Calculated properties

Crystal & Symmetry & Theory & Atomic volume [Å³/atom] & experiment \\
\hline
Fe3ScSi2 & P6/mmm, hexagonal & r2SCAN meta-GGA & 13 & - \\
ZrSiO4 & F-43m, cubic & r2SCAN meta-GGA & 23 & ZrSiO4 (I41/amd): volume 10.88 Å³/atom (diffraction) \\
Al8Ag16B8TeS31 & P1, triclinic & B3LYP & 20 & - \\
Sn8Cd7Cu16CaS32 & I-42m, tetragonal & r2SCANh & 21 & - \\
GeTe & F-43m, cubic & HSEsol & 37 & GeTe (Fm-3m): volume 26.81 Å³/atom (diffraction) \\
Zr3Lu4O12 & P-1, triclinic & r2SCAN meta-GGA & 13 & - \\
La3InTe2 & Immm & r2SCAN+rVV10 & 34 & - \\
stannite CdAg2GeSe4 & - & HSE06 hybrid DFT & 27 & - \\
Rh3ZrB & Pm-3m, cubic & r2SCAN meta-GGA & 14 & - \\
NiZn6 & Cmcm & r2SCAN meta-GGA & 14 & - \\
FeCo6Al5 & P-3m1 & r2SCAN meta-GGA & 11 & - \\
Nb4Ba5O15 & P-3m1, trigonal & r2SCAN+rVV10 & 14 & volume 14.28 Å³/atom (298 K, diffraction) \\
AlMo & P4/nmm, tetragonal & r2SCAN meta-GGA & 15 & - \\
Ti5HfN5 & C2/m, monoclinic & r2SCAN meta-GGA & 11 & - \\
Be8Si8BSb15 & C2, monoclinic & GGA-PBEsol & 23 & - \\
Ca2LiGe2 & C2/m, monoclinic & r2SCAN meta-GGA & 23 & - \\